[PBE+D3(BJ)] Al2SeS, sheet: theoretical smallest direct gap = 2.717 eV
[HSE06 hybrid DFT] MgSiO3 (magnesium metasilicate) (R3c, no. 161): theoretical smallest direct gap = 7.487 eV [measured: MgSiO3 (enstatite, Pbca): band gap = 8.8 eV (300 K, normal-incidence specular reflectance)]
[GW (G₀W₀@PBE)] Cd2ZnTe3 (P3m1): theoretical smallest direct gap = 1.428 eV
[HSEsol] MoSi6W2 (C222, no. 21): theoretical smallest direct gap = 1.029 eV
[GW (G₀W₀@PBE)] HfTiO4 (hafnium titanate) (P-4m2, no. 115): theoretical smallest direct gap = 4.001 eV
[HSE06@PBE] Be3O3SeZn (Pm, no. 6): theoretical smallest direct gap = 1.304 eV
[DFT-LDA] CuGaBr4 (C2/m): theoretical smallest direct gap = 0.421 eV
[r2SCAN meta-GGA] HfSn3S8, sheet: theoretical smallest direct gap = 1.634 eV
[AM05] AlCu3In2O6 (C2/m, no. 12), uniaxially strained by +2% along [100]: theoretical smallest direct gap = 1.176 eV
[GW (G₀W₀@PBE)] LaYO3 (lanthanum yttrium oxide) (P3m1, no. 156): theoretical smallest direct gap = 6.180 eV
[DFT (PBEsol)] BaSrHfZrO6 (P4/nmm), +1.5% shear strain between [001] and [110]: theoretical smallest direct gap = 3.304 eV
[DFT (PBEsol)] AlAs5Ga6P2 (R3m, no. 160), +2% [0001] uniaxial strain, lateral dimensions fixed: theoretical smallest direct gap = 0.588 eV
[HSE06 hybrid DFT] AlCu2InO4 (P-3m1, no. 164), with the lattice vectors of Cu2GaAlO4: theoretical smallest direct gap = 3.514 eV
[HSE06 hybrid DFT] Sn2Ge3Si3 (Pm) (remark: doubtful: the step to a band edge, which was taken from another method's bands, may not hold here): theoretical smallest direct gap = 0.552 eV
[HSE06 hybrid DFT] GeO6Si2 (C2, no. 5), +1% (001) biaxial strain, out-of-plane dimension fixed: theoretical smallest direct gap = 6.945 eV
[HSE03] Zn2SSe (P3m1), +4.5% uniaxial strain along [11-20]: theoretical smallest direct gap = 2.160 eV
[rVV10] Hf3S3Se7Zr2 (P3m1, no. 156): theoretical smallest direct gap = 0.941 eV
[PBE0+D4] AlN (aluminum nitride) (F-43m, no. 216): theoretical smallest direct gap = 6.066 eV [measured: AlN (F-43m): smallest direct gap = 5.93 eV (film, spectroscopic ellipsometry)]
[GW (G₀W₀@PBE)] fluorite calcium fluoride, +1% (001) biaxial strain: theoretical smallest direct gap = 10.46 eV [measured: unstrained CaF2 (fluorite, Fm-3m): smallest direct gap = 11.7 eV (single crystal, Γ15-Γ1 interband transition, above exciton peak, reflection spectra)]
[PBEsol+D3(BJ)] In2SSe (R3m, no. 160): theoretical smallest direct gap = 0.487 eV
[HSE06@PBE] Al2As2GaP (P3m1, no. 156), uniaxially strained by -1.5% along [0001]: theoretical smallest direct gap = 2.072 eV
[HSE06@PBE] AlGa3N4 (P-43m, no. 215), uniaxially strained by -1% along [111]: theoretical smallest direct gap = 3.407 eV [measured: AlGa3N4 (alloy, P63mc): band gap = 3.95 eV (film, 106 nm, 300 K, spectroscopic ellipsometry)]
[GW (G₀W₀@PBE)] CaMgTe2 (P3m1, no. 156): theoretical smallest direct gap = 3.596 eV
[HSE06@PBE] GeN3O2Y3 (Fmm2, no. 42), +1.5% (001) biaxial strain, out-of-plane dimension fixed: theoretical smallest direct gap = 3.747 eV
[HSE06@PBE] rock-salt AgCl (Fm-3m), -3% biaxial strain in the (111) plane: theoretical smallest direct gap = 4.115 eV [measured: unstrained AgCl (Fm-3m): smallest direct gap = 5.15 eV (single crystal, direct transition at zone centre)]
[GW (G₀W₀@PBE)] GeO4Si (Cmmm, no. 65), +1.5% shear, axes [001] and [010]: theoretical smallest direct gap = 5.046 eV
[DFT (PBE)] NbO5Ta (P2_1/m, no. 11), +1.12% shear, axes [010] and [100]: theoretical smallest direct gap = 2.955 eV
[DFT (PBE)] Ge5N8Si (Pm, no. 6), -0.8% (001) biaxial strain: theoretical smallest direct gap = 2.228 eV
[PBE0@PBE] Cd6Se5Te (Cm, no. 8), +2.25% (010) biaxial strain: theoretical smallest direct gap = 1.528 eV
[GW (G₀W₀@PBE)] zinc-blende AlP (F-43m), +2.25% shear strain between [110] and [001]: theoretical smallest direct gap = 4.233 eV [measured: unstrained AlP (F-43m): smallest direct gap = 3.6 eV (298 K, at zone centre)]
[DFT (PBEsol)] LaInO3 (lanthanum indate) (R-3c, no. 167): theoretical smallest direct gap = 2.952 eV
[HSE06@PBE] GeSi (Pmma, no. 51), +1% (001) biaxial strain (remark: doubtful: the k-mesh, or the interpolation on it, may be too coarse): theoretical smallest direct gap = 1.093 eV